Simulation summary

[PBEsol] PdPtAgS3 [C2/m]: volume = 17.8 Å³/atom
[r2SCAN] ordered CuGa0.5Al1.5 [P-4m2]: near-Fermi-level density of states (DOS, window half-width ≈ 0.2 eV) = 0.264 states/eV per atom, intraband plasma frequency ωp (isotropic average) = 8.049 eV, bare in-plane plasma frequency ωp,ab = 8.133 eV, Drude plasma frequency for light polarized along c = 7.877 eV, directionally averaged resistivity–mean free path product = 9.475 10⁻¹⁶ Ω m², ρλ perpendicular to the c-axis = 9.297 10⁻¹⁶ Ω m²
[r2SCAN] AlB2-type scandium diboride: lowest Γ-point phonon frequency excluding acoustic modes (imaginary reported as negative) = 418.8 cm^-1
[PET-OMAD-S (machine-learned potential)] CaYSi2 [Amm2]: volume = 21.7 Å³/atom
[r2SCAN] W2IrPt [P4/mmm]: ρλ perpendicular to the c-axis = 7.665 10⁻¹⁶ Ω m², ρλ along the c-axis = 18.59 10⁻¹⁶ Ω m², energy relative to the Pmm2 phase = 42.12 meV per atom
[r2SCAN] ordered Hg0.2Zn0.8Te [I-4] (remark: doubtful): mean electronic dielectric constant ε∞ = 8.685, directionally averaged long-wavelength refractive index = 2.947
[r2SCAN] Cs2AuAs [Cmcm], -1.5% biaxial strain in the (001) plane: lowest Γ-point phonon frequency excluding acoustic modes (imaginary reported as negative) = 26.61 cm^-1
[r2SCAN] MgNi3S4 [P-43m], +1.5% shear, axes [001] and [110] (remark: without LO-TO splitting): highest phonon wavenumber at q = 0 (without LO–TO splitting) = 466 cm^-1
[r²SCAN+rVV10+SOC] CaZnBr2 [R-3m]: volume = 34.8 Å³/atom
[HSE06+D3] Hf3TeS2H3Br3 [Cm]: calculated bandgap = 2.69 eV
[TASK] SnInAsSe [P3m1]: reciprocal of the direction-averaged inverse hole effective mass = 0.253 m0
[HSE06] Cd2ZnSe3 [P3m1] (remark: without LO-TO splitting): highest phonon wavenumber at q = 0 (without LO–TO splitting) = 218 cm^-1
[LDA] ordered Na0.75Li0.25Cl0.75Br0.25 [P4/mmm] (remark: doubtful: it includes the strain energy of another functional's geometry): E_f = -1.90 eV/atom
[r2SCAN] hexagonal close-packed elemental rhodium, 4 GPa: e-ph resistivity at 300 K (I ∥ ab) = 10.09 μΩ cm, c-axis resistivity due to electron-phonon scattering at 300 K = 6.688 μΩ cm, λep = 0.523, conduction-electron mean free path at 300 K = 5.051 nm [expt.: Rh (Fm-3m) at ambient pressure: electron–phonon coupling constant = 0.27 (empirical, from tunnelling, Tc and specific heat); Rh (fcc, Fm-3m) at ambient pressure: resistivity = 4.51 μΩ cm (293 K); Rh (phase not stated) at ambient pressure: resistivity = 4.3 μΩ cm (293 K, soft)]
[PBEsol] SrNiBr6 [R-3m], at the lattice parameters of RaNiBr6: lowest Γ-point phonon frequency excluding acoustic modes (imaginary reported as negative) = -29.69 cm^-1
[PBEsol] SrSe2 [C2/m] (remark: doubtful: the k-mesh, or the interpolation on it, may be too coarse): average distance from each atom to its closest neighbor = 2.760 Å
[PBEsol] Mg2Zn5Te7 [R3m] (remark: doubtful): c-axis κ_lat at 300 K = 5.660 W/mK
[PBEsol] monoclinic zinc molybdenum oxide (remark: without LO-TO splitting): highest phonon wavenumber at q = 0 (without LO–TO splitting) = 859 cm^-1 [expt.: highest zone-centre phonon = 878 cm⁻¹ (powder, FT-Raman)]
[HSE06] ordered Cd0.5Hg0.25Zn0.25Se [Cm], ε_biax = +1.6% in the (001) plane: first-shell Hg bond distance (max.) = 2.687 Å, strain perpendicular to the (001) plane = -1.842 %
[r2SCAN] BaZnGa2Al [I-4m2] (remark: without LO-TO splitting): highest phonon wavenumber at q = 0 (without LO–TO splitting) = 255 cm^-1
[HSE06] SrCaAlTaO6 [F-43m]: calculated bandgap = 5.17 eV
[PBEsol] Sc2TiSiC [P4/mmm]: volume = 15.7 Å³/atom
[PBEsol] Ba2CaSnTe4 [P2/m]: total (electronic + ionic) dielectric constant = 20.5
[PBEsol] KLiZnSe2 [I-4m2]: Debye temperature from elastic constants = 235.1 K